Calculated properties

Crystal	Space group	Case	experiment	Theory	Result
Ga₃SbN₂₀O₅₆	I4̄, No. 82	-	-	HSE06+D3	computed band gap with spin-orbit coupling 3.00 eV; density 2.33 g/cm³; energy above competing phases 19 meV/atom
Mg₂PN₃	Cc, No. 9	-	Mg2PN3 (Cmc21): volume 10.87 Å³/atom (diffraction)	r²SCAN	volume 10.9 Å³ per atom
PrMoN₂ (praseodymium molybdenum nitride)	Pnma, No. 62	-	-	r²SCAN	volume 13.5 Å³ per atom
Rb3I2Br	Immm	-	-	r2SCAN+rVV10	net moment 0.00 μB per atom
β-iron tetraphosphide	C2/c, No. 15	Be interstitial defect (Beᵢ)	-	the study of a defect (r2SCAN, against HSE06's band edges)	defect's formation energy in mid-gap, under the growth that favours it 2.39 eV; interstitial's formation energy in mid-gap, from its element 1.65 eV
ordered ZnGe₀.₅Si₀.₅As₂	I4̄, No. 82	-	-	r²SCAN	shear modulus 46 GPa; Young's modulus 114 GPa
CsMgScSe3	Cmcm	-	-	HSE	energy of formation -1.66 eV per atom
Ba2GeN	P21/c	-	-	r2SCAN+rVV10	energy of formation -0.70 eV per atom